| Compound | Space group | System | Method | Remark | Result | experiment |
|---|---|---|---|---|---|---|
| hexagonal HgSn₃ | P6₃/mmc, #194 | - | PBE+D3 | doubtful: the k-mesh, or the interpolation on it, may be too coarse | N(E) within ~0.2 eV of EF 0.485 states/eV per atom | - |
| zinc blende cadmium telluride | - | - | DFT (PBE) | - | isotropic Poisson ratio (VRH) 0.332; vL (polycrystal) 3.109 km/s; transverse elastic wave velocity in the polycrystal 1.559 km/s; elastic Debye temperature θD 157.3 K | Poisson's ratio 0.41 (zincblende), longitudinal speed of sound 3.35 km/s (zincblende), transverse speed of sound 1.7 km/s (zincblende, 300 K), Debye temperature 164 K (sphalerite, 0 K) |
| tetragonal GeInSbSe₄ | I4̄m2, #119 | using the GeBiSbSe₄ cell parameters | DFT-LDA | doubtful | N(E) within ~0.2 eV of EF 0.246 states/eV per atom | - |
| β-tin-type indium antimonide | I4̄m2, #119 | ε_biax = -0.8% in the (001) plane | DFT (PBEsol) | - | unit-cell edge length a 5.763 Å; cell parameter along the c axis 3.173 Å; ρ 7.455 g cm⁻³; mean distance to the closest neighbouring atom 2.989 Å; distance from indium to the closest atom in its first coordination shell 2.989 Å; maximum first-shell bond length around indium 3.173 Å | unstrained InSb (F-43m): density 5.8 g/cm³ |
| hexagonal AlCr₂N₃Ti₂ | P6₃mc, #186 | ε_biax = -4.5% in the (0001) plane | optB88-vdW | - | N(E) within ~0.4 eV of EF 0.609 states/eV per atom | - |
| orthorhombic Al₂CO (aluminum monoxycarbide) | Ima2, #46 | - | HSEsol | doubtful: it includes the strain energy of another functional's geometry | energy relative to the R3m ordering -75.55 meV/atom | - |
| trigonal HfO₉Pb₃TiZr | P3m1, #156 | +2% biaxial strain parallel to (0001), zero out-of-plane strain | DFT (PBEsol) | - | directional harmonic mean hole mass ⟨1/mh*⟩⁻¹ 0.765 m_0; E(ε) − E(0) 10.85 meV/atom; direction-averaged in-plane stress σip (positive for tension) 6.502 GPa | - |
| orthorhombic N₃NbTa₂ | Imm2, #44 | uniaxial strain ε = +3.6% along [001] | DFT (PBEsol) | - | unit-cell edge length a 2.902 Å; b lattice parameter 17.12 Å; cell parameter along the c axis 5.256 Å; ρ 12.63 g cm⁻³; mean distance to the closest neighbouring atom 2.216 Å; distance from niobium to the closest atom in its first coordination shell 2.221 Å | - |
| GaBAs2 | R3m | - | PET-OMAD-S (machine-learned potential) | - | formation energy 0.04 eV atom⁻¹ | - |
| Sc3In2N5 | R-3m | +3% biaxial strain in the (0001) plane, other dimensions held | DFT (PBEsol) | - | directional harmonic mean hole mass ⟨1/mh*⟩⁻¹ 0.574 m_0; E(ε) − E(0) 30.57 meV/atom; direction-averaged in-plane stress σip (positive for tension) 13.26 GPa | - |
| trigonal CGe₆Si₅ | P3m1, #156 | - | SevenNet-0 (machine-learned potential) | - | elastic constant C44 34.16 GPa | - |
| orthorhombic As₄B₇GaN₄ | Pmm2, #25 | - | rev-vdW-DF2 | - | N(E) within ~0.4 eV of EF 0.049 states/eV per atom | - |
| hexagonal Hf₂N₄NbZr | P6̄m2, #187 | - | r2SCAN meta-GGA | - | ρ 10.86 g cm⁻³; mean distance to the closest neighbouring atom 2.235 Å; unit-cell edge length a 3.099 Å; cell parameter along the c axis 10.98 Å; average nearest-neighbor distance at the 6-coordinate Zr site 2.278 Å | - |
| orthorhombic Ge₄SSe₃ | Pmm2, #25 | P = 3 GPa | DFT-LDA | doubtful: the gap is so narrow that the bands may be crossed or inverted | theoretical minimum vertical band gap 0.527 eV | - |
| tetragonal Al₃Ru₃Ti₂ | P4̄m2, #115 | - | DFT (PBE) | - | unit-cell edge length a 3.788 Å; cell parameter along the c axis 8.155 Å; ρ 6.809 g cm⁻³; mean distance to the closest neighbouring atom 2.667 Å; distance from titanium to the closest atom in its first coordination shell 2.650 Å; maximum first-shell bond length around titanium 2.921 Å | - |
| orthorhombic As₃BGa₂ | Imm2, #44 | ε_biax = -1% in the (010) plane | MACE-MPA-0 (machine-learned potential) | - | E(ε) − E(0) 1.741 meV/atom; direction-averaged in-plane stress σip (positive for tension) -1.389 GPa | - |
| orthorhombic AlN₃Sc₂ | Immm, #71 | +3% biaxial strain parallel to (001), zero out-of-plane strain | r2SCAN meta-GGA | - | lowest optical-branch frequency at the BZ center (negative for an imaginary mode) -189.0 cm-1 | - |
| Pb5SSeTe3 | I4mm | - | DFT (PBE) | - | formation energy -0.44 eV atom⁻¹ | - |
| thortveitite-type indium germanate | - | uniaxial strain ε = -1% along [001] | DFT (PBEsol) | - | maximum first-shell bond length around germanium 1.765 Å; average strain perpendicular to the loading direction 0.361 % | - |
| RbVMnO6 | Imma | - | HSEsol | - | largest single-site spin moment (m_max) 2.200 μB | - |
| orthorhombic SrSnO₃ (strontium stannate) | Imma, #74 | ε_biax = -1.5% in the (001) plane | DFT (PBEsol) | - | cell volume per atom 13.0 Å³/atom | unstrained SrSnO3 (Pnma): volume 13.13 Å³/atom (diffraction) |
| orthorhombic GeSi₃ | Pmm2, #25 | - | Tersoff (force field) | - | cell volume per atom 20.6 Å³/atom | - |
| orthorhombic AlB₂Ga₂N₅ | Imm2, #44 | - | rVV10 | - | electron effective mass 0.46 m_0 | - |
| orthorhombic Ge₃O₈Si | Cmmm, #65 | ε_biax = +1% in the (001) plane | r2SCAN meta-GGA | - | directional harmonic mean hole mass ⟨1/mh*⟩⁻¹ 1.319 m_0; E(ε) − E(0) 2.226 meV/atom; direction-averaged in-plane stress σip (positive for tension) 4.250 GPa | - |
| Fe4CoNi | Amm2 | - | MEAM (force field) | - | lowest optical-branch frequency at the BZ center (negative for an imaginary mode) 67.16 cm-1 | - |
| tetragonal O₆Sr₂TaTi | P4/mmm, #123 | applied [110]–[001] shear of +3% | DFT (PBEsol) | - | mean distance to the closest neighbouring atom 2.122 Å; distance from tantalum to the closest atom in its first coordination shell 1.984 Å; maximum first-shell bond length around tantalum 1.986 Å | - |
| La2FeAlO6 | R-3 | - | DFT (PBE) | - | ρ 6.625 g cm⁻³; mean distance to the closest neighbouring atom 2.032 Å; unit-cell edge length a 5.488 Å; cell parameter along the c axis 13.17 Å; average nearest-neighbor distance at the 6-coordinate Fe site 1.978 Å | - |
| tetragonal B₂HfZr | P4/mmm, #123 | - | r2SCAN meta-GGA | - | theoretical band gap 0.00 eV | - |
| tetragonal PbSTeZn | P4/mmm, #123 | P = 1.5 GPa | r2SCAN meta-GGA | - | relative volume variation -2.576 % | - |
| tetragonal Al₃As₂Sb | I4̄m2, #119 | - | DFT (PBEsol) | - | cell volume per atom 24.9 Å³/atom | - |
| monoclinic Cu₆MgO₇ | C2/m, #12 | - | DFT (PBEsol) | - | cell volume per atom 9.2 Å³/atom | - |
| monoclinic Hf₂S₇SeSn₂ | Cm, #8 | uniaxial strain ε = +1% along [001] | r2SCAN meta-GGA | - | cell volume per atom 24.0 Å³/atom | - |